Computed values

## Rb2Li3F5 (Ibam)
r2SCAN shifted to the HSE06 gap results
refractive index n<sub>a</sub> at 589 nm: 1.36
index of refraction along b at a wavelength of 589 nm: 1.37
RI at 589 nm (along c): 1.36

## AuSn<sub>2</sub>SeS<sub>3</sub> (R-3m)
r2SCAN+rVV10 shifted to the HSE06 gap results
refractive index perpendicular to the c axis at 589 nm: 3.90
RI at 589 nm (along c): 3.07

## C<sub>5</sub>H<sub>18</sub>CeClO<sub>10</sub> (P-1)
r2SCAN+rVV10 shifted to the HSE06 gap results
refractive index n at 13° from [010] (λ = 589 nm): 1.51
refractive index at 589 nm for light polarized at 13° to a: 1.53
refractive index at 589 nm at 37° to the c axis: 1.57

## Li<sub>2</sub>PbCeBr<sub>8</sub> (P-1)
r2SCAN+rVV10 shifted to the HSE06 gap results
refractive index n at 25° from [010] (λ = 589 nm): 2.14
refractive index at 589 nm for light polarized at 22° to a: 2.40
refractive index at 589 nm at 6° to the c axis: 2.66

## CsPbCuS<sub>2</sub> (P2/c)
r2SCAN+rVV10 shifted to the HSE06 gap results
index of refraction for 589 nm light polarized perpendicular to the bc-plane: 2.42
index of refraction along b at a wavelength of 589 nm: 2.89
RI at 589 nm (along c): 2.91

## FeV<sub>3</sub>O<sub>8</sub> (P-1)
r2SCAN+U shifted to the HSE06 gap results
refractive index at 589 nm at 18° to the c axis: 2.52
refractive index n at 18° from [010] (λ = 589 nm): 2.60
refractive index at 589 nm for light polarized at 38° to a: 2.85

## C<sub>8</sub>H<sub>12</sub>N<sub>6</sub>O<sub>6</sub> (P2<sub>1</sub>/c)
r2SCAN+rVV10 shifted to the HSE06 gap results
refractive index n<sub>a</sub> at 589 nm: 0.96
index of refraction along b at a wavelength of 589 nm: 5.84
index of refraction at 589 nm for light polarized perpendicular to the ab-plane: 7.17

## K<sub>3</sub>Ce<sub>2</sub>YO<sub>6</sub> (C2/m)
r2SCAN+U shifted to the HSE06 gap results
index of refraction at 589 nm for light polarized perpendicular to the ab-plane: 1.81
index of refraction along b at a wavelength of 589 nm: 1.89
refractive index n<sub>a</sub> at 589 nm: 1.89

## Sr<sub>2</sub>Cu<sub>2</sub>ZrSe<sub>5</sub> (C2/m)
r2SCAN shifted to the HSE06 gap results
refractive index at 589 nm for light polarized at 16° to a: 2.98
index of refraction along b at a wavelength of 589 nm: 3.55
refractive index at 589 nm at 10° to the c axis: 4.57

## Tl<sub>2</sub>SmErS<sub>4</sub> (P2/m)
r2SCAN+rVV10 shifted to the HSE06 gap results
index of refraction along b at a wavelength of 589 nm: 2.74
refractive index n<sub>a</sub> at 589 nm: 2.74
index of refraction at 589 nm for light polarized perpendicular to the ab-plane: 2.82

## Ba<sub>3</sub>Al<sub>3</sub>As<sub>5</sub> (R-3c)
r2SCAN+rVV10 shifted to the HSE06 gap results
refractive index perpendicular to the c axis at 589 nm: 3.44
RI at 589 nm (along c): 3.43

## SrI2·6H2O (P321)
r2SCAN+rVV10 shifted to the HSE06 gap results
refractive index perpendicular to the c axis at 589 nm: 1.73
RI at 589 nm (along c): 1.67
experiment: refractive index 1.649 (powder, at 589 nm, in the basal plane, grain immersion in white light), refractive index 1.632 (powder, at 589 nm, along c, grain immersion in white light)

## Sr<sub>2</sub>ScGaO<sub>5</sub> (Cmc2<sub>1</sub>)
r2SCAN shifted to the HSE06 gap results
refractive index n<sub>a</sub> at 589 nm: 1.93
index of refraction along b at a wavelength of 589 nm: 1.91
RI at 589 nm (along c): 1.88

## TiSn(PO<sub>4</sub>)<sub>2</sub> (P2<sub>1</sub>/m)
r2SCAN shifted to the HSE06 gap results
refractive index at 589 nm for light polarized at 37° to a: 1.96
refractive index at 589 nm at 48° to the c axis: 2.10
index of refraction along b at a wavelength of 589 nm: 2.13

## KYP<sub>2</sub>O<sub>6</sub> (C2/c)
r2SCAN shifted to the HSE06 gap results
refractive index at 589 nm at 28° to the c axis: 1.61
index of refraction along b at a wavelength of 589 nm: 1.62
refractive index at 589 nm for light polarized at 32° to a: 1.62

## CsSr<sub>2</sub>Cl<sub>5</sub> (Immm)
r2SCAN+rVV10 shifted to the HSE06 gap results
refractive index n<sub>a</sub> at 589 nm: 1.68
index of refraction along b at a wavelength of 589 nm: 1.69
RI at 589 nm (along c): 1.69